Formula	Symmetry	Case	Method	Remark	Result	experimental value
NaScSe2	P3m1	-	LDA	doubtful: it includes the strain energy of another functional's geometry	enthalpy of formation -1.52 eV atom⁻¹	-
BiGa2AlN4	Ama2	-	r²SCAN	-	electron band mass 0.49 m_0	-
Li6MoO6	R-3	-	LDA	-	calculated lowest direct band-gap energy E_dir 2.760 eV	-
Fe2Mn	P-3m1	-	MEAM (force field)	-	bulk modulus B0 147 GPa	-
HfNi6Sb	P4/mmm	-	LDA	-	density of electronic states g(E) within roughly 0.2 eV on either side of the Fermi level 0.478 states/eV per atom	-
Ru6Cd5P	Immm	-	r²SCAN	-	average volume per atom 16.0 Å3/atom	-
BaMn2NP	Cmcm	P = 7.5 GPa	mBEEF	not the ground state; doubtful: the result may owe much to the strain of another method's geometry	maximum spin magnetic moment on a single atom 2.235 Bohr magnetons	-
ζ-CoZn13	-	-	HSE	-	density of electronic states g(E) within roughly 0.4 eV on either side of the Fermi level 0.176 states/eV per atom	-
Fe14AlGa	Cmmm	-	r²SCAN	-	density of electronic states g(E) within roughly 0.4 eV on either side of the Fermi level 0.623 states/eV per atom; DOS spin polarization near EF -42.23 %; maximum spin magnetic moment on a single atom 2.847 Bohr magnetons	-
Ti4InCN2	P-6m2	-	GFN1-xTB (tight binding)	without LO-TO splitting	highest phonon wavenumber at q = 0 (without LO–TO splitting) 576 cm-1	-
In7Te10	R32	+0.75% biaxial strain in the (0001) plane	GGA-PBEsol	-	energy relative to the unstrained structure 0.389 meV/atom; mean in-plane stress (negative in compression) 0.232 GPa	-
PuRu	Pm-3m	+0.8% [110] uniaxial strain	GGA-PBEsol	doubtful	density of electronic states g(E) within roughly 0.2 eV on either side of the Fermi level 2.479 states/eV per atom; average electron speed at the Fermi level 1.674 10⁵ m/s; DOS spin polarization near EF 78.81 %; maximum spin magnetic moment on a single atom 4.428 Bohr magnetons; energy relative to the unstrained structure 0.067 meV/atom; tension-positive uniaxial stress 0.177 GPa	-
C6H18Si2Te	C2/c	-	SG4	-	electron band mass 0.79 m_0	-
Ga2Al2NP3	P3m1	-	GGA-PBEsol	-	enthalpy of formation -0.44 eV atom⁻¹	-
C10H6Ga2F4N4	C2/m	-	rVV10	-	G_Hill 4.46 GPa; Young's modulus E in the Hill approximation 12.14 GPa; isotropic Poisson ratio (VRH) 0.361	-
B2 PdCu	-	-	AM05	doubtful: it includes the strain energy of another functional's geometry	enthalpy of formation -0.09 eV atom⁻¹	formation enthalpy -0.131 eV/atom
In3GaP3Sb	Amm2	-	LDA	-	average volume per atom 25.5 Å3/atom	-
Ti2WHf3	P4/mmm	-	r²SCAN	-	enthalpy of formation 0.16 eV atom⁻¹	-
CH6F6N3As	R-3m	at 1.5 GPa	rVV10	-	lowest zone-centre optic mode frequency (negative when imaginary) 64.47 cm-1	-
BaSrZn2Cl8	I-4	-	DD-r2SCANH	-	calculated E_gap 7.66 eV	-
BaGe3O4	P-62c	in the unit cell of BaSn3O4	GGA-PBEsol	-	bulk modulus B0 16 GPa	-
NpSO5	-	sheet	PBEsol+U+D3(BJ)	-	magnetic moment per atom 0.14 μB/atom	-
ZrC12	Fm-3m	in the unit cell of ZrB12	LDA	-	calculated E_gap 0.00 eV	-
Pb2Hg2SeTe3	R-3m	-	HSE	-	calculated E_gap 0.00 eV	-